DFT results

Q: What does r2SCAN give for a (211) slab of tetragonal Sc3Ir5Si2 (P4/mbm, no. 127)?
A: The specific surface energy is 2.06 J/m².

Task: estimate the r2SCAN+rVV10 result for Ta2V3Ru (R-3m).
Answer: elongation of the Wulff shape 1.04, equilibrium morphology flatness 1, surface energy weighted by Wulff facet area fractions 3.52 J/m², E_f of a 5 nm nanoparticle 0.087 eV/atom and sphericity (Wulff construction) 0.98

Q: What does r2SCAN give for AgPt2Se3 (P-3m1)?
A: The cell volume per atom is 20.9 Å^3/atom.

Task: estimate the HSE06 result for Ba15CaCu8O24 (C2).
Answer: calculated band gap 2.59 eV

Task: estimate the r2SCAN result for orthorhombic Sc2SbSe (Pnma, no. 62).
Answer: crystallographic density D_x 5.16 g/cc, decomposition energy (negative if stable) -15 meV/atom, cohesive energy of the solid 4.78 eV/atom and total density of states (TDOS) at E_F 0.43 per eV per atom

Task: estimate the r2SCAN result for triclinic Y7Cu3Te12 (P1, no. 1).
Answer: E_form -1.35 eV/atom

Q: What does HSE06 give for tetragonal Cu2BeSnS4 (I-42m, no. 121)?
A: The calculated minimum direct band gap is 1.16 eV.

Task: estimate the r2SCAN result for orthorhombic NbPd6Ag (Cmmm, no. 65).
Answer: E_form -0.23 eV/atom

Q: What does r2SCAN give for a (105) slab of tetragonal Mn4Fe2Ga3 (I4/mmm, no. 139)?
A: The specific surface energy is 1.44 J/m².

Q: What does r2SCAN give for the (211) surface of Zr4CoCu (P4/mcc)?
A: The work function Φ is 3.89 eV.

Q: What does r2SCAN give for orthorhombic CaNi3Al2 (Cmmm, no. 65)?
A: The magnetization M is 0.00 μB per atom.

Task: estimate the r2SCAN result for NiZr12Sn3O32 (I-42m) (no spin).
Answer: cell volume per atom 11.2 Å^3/atom

Task: estimate the RPA, on RPBE's structures result for the (10-10) surface of Li2Pd3Pb3 (P63/mcm).
Answer: RPA adsorption energy of H -0.28 eV, ΔE_ads of CO at the RPA level -0.48 eV and E_ads(H) − E_ads(CO) (RPA) 0.20 eV

Task: estimate the HSE06 result for tetragonal Y2Sc2Tl2O (I4/mmm, no. 139).
Answer: calculated band gap 0.00 eV

Q: What does r2SCAN+rVV10 give for Ba2Bi3 (Immm)?
A: The E_form is -0.95 eV/atom.

Task: estimate the r2SCAN result for a (112) slab of α-MoB.
Answer: work function Φ 4.76 eV

Q: What does QSGW with the vertex give for beta-Mg2Si?
A: The E_g (QSGW with vertex corrections) is 0.75 eV and the minimum direct band gap from QSGW with vertex corrections is 2.46 eV.
In the lab, it shows a band gap of 0.77 eV (extrapolated to 0 K) and a smallest direct gap of 2.27 eV (antifluorite, E0 transition at k = 0, tentative assignment, electroreflectance).

Q: What does the study of a defect (r2SCAN, against HSE06's band edges) give for Cu substituting for Be in monoclinic Be2Sn2AsP3 (C2, no. 5)?
A: The ΔE_f of the defect at midgap under optimal growth conditions for its formation is 0.43 eV and the defect formation energy at mid-gap on the lowest-energy site under the most favorable growth conditions is 0.43 eV.

Q: What does r2SCAN give for the (011) surface of Y3Ag4Al4 (Immm)?
A: The specific surface energy is 1.27 J/m².

Task: estimate the PBEsol result for trigonal NiCu2 (P-3m1, no. 164).
Answer: E_form 0.00 eV/atom

Task: estimate the r2SCAN result for interstitial Ne in GeSi3 (P-4m2).
Answer: E_bind (single Ne interstitial) -2.33 eV, relaxation volume Ω_rel of an interstitial neon atom 11.2 Å³ and difference in total cell magnetic moment (with minus without one interstitial Ne atom) 0.00 μ_B

Task: estimate the r2SCANh result for chalcopyrite CdSnAs2 (I-42d).
Answer: calculated minimum direct band gap 0.36 eV, crystallographic density D_x 5.62 g/cc and decomposition energy (negative if stable) -66 meV/atom
As measured, it has a band gap of 0.26 eV (chalcopyrite, 298 K) and a density of 5.72 g/cm³ (chalcopyrite).

Q: What does HSE06 give for rhombohedral MgTiN2 (R-3m, no. 166)?
A: The calculated band gap is 1.29 eV.

Q: What does r2SCAN+U give for monoclinic LuWO4 (P2/c, no. 13)?
A: The crystallographic density D_x is 9.93 g/cc and the decomposition energy (negative if stable) is 9 meV/atom.